First-principles data

Within PBE, B2 LaTl is found to have a mean atomic volume of 31.9 A^3/atom. Experiment gives it a volume of 30.49 Å³/atom (diffraction).

Within the study of a defect in HSE06 (on r2SCAN's structures), interstitial H (H_i) in CuScSe2 [P3m1] is found to have a donor level below the CBM (HSE06) of 0.86 eV, a HSE06 defect acceptor level above the VBM of 0.71 eV and an ionisation energy of the defect's deepest level with respect to the nearer band edge (HSE06) of 0.71 eV.

Within our DFT code (PBEsol), SiO2: α-quartz with 1 N and 1 O added, structure 872c06 is found to have an E − E_initial of -0.74 eV.

Li2ThTe3 [C2/m] was studied in HSE06, where its computed band gap equals 2.31 eV.

defect stannite mercury thiogallate was studied in HSE06+D3, where its mean atomic volume equals 21.6 A^3/atom. Experimentally, HgGa2S4 (I-4) has a volume of 22.21 Å³/atom (diffraction).

Within HSE (33% exact exchange) with PBEsol spin-orbit shift, CuBr:Li ([Li] = 10^16 cm⁻³, growth temperature 100 °C, anion share 1) is found to have an acceptor level above the valence band maximum of 0.238 eV.

InAs at +2% strain was studied in VASP (HSE06, coarse mesh), where its log₁₀ C_eeh (direct) equals -25.91 cm⁶/s, its log10 of the direct Auger recombination coefficient for holes equals -25.94 cm⁶/s and its energy of the lowest X or L valley above the Γ valley equals 1.20 eV.

CsBe2F5 [P4132] was studied in r²SCAN, where its mean atomic volume equals 15.4 A^3/atom. Experiment gives it a volume of 15.62 Å³/atom (diffraction).

Within r2SCAN+rVV10, Tl2TeI6 [P21/c] is found to have a density of 5.97 g/cc, an energy relative to the most stable decomposition products of -33 meV per atom and a cohesive energy per atom of 2.20 eV per atom.

Within PBE, CsOs2P2 [I4/mmm] is found to have a formation energy per atom of -0.38 eV per atom.

Within r2SCAN+rVV10, ZnInAlSe4 [I-4] is found to have a formation energy per atom of -0.86 eV per atom.

Mo4TcP5 [P-6m2] was studied in PBEsol, where its formation energy per atom equals -0.73 eV per atom.

YBiO2Br2 [P21/m] was studied in r²SCAN, where its magnetic moment per atom equals 0.00 Bohr magnetons per atom.

Lu2O2ICl [P4mm] was studied in HSE06, where its computed minimum direct energy gap equals 4.49 eV.

Within r²SCAN, As3O4I [P2/c] is found to have a formation energy per atom of -0.98 eV per atom.

AcAlSi (11-20) [P-6m2] was studied in r²SCAN, where its work function Φ equals 3.64 eV.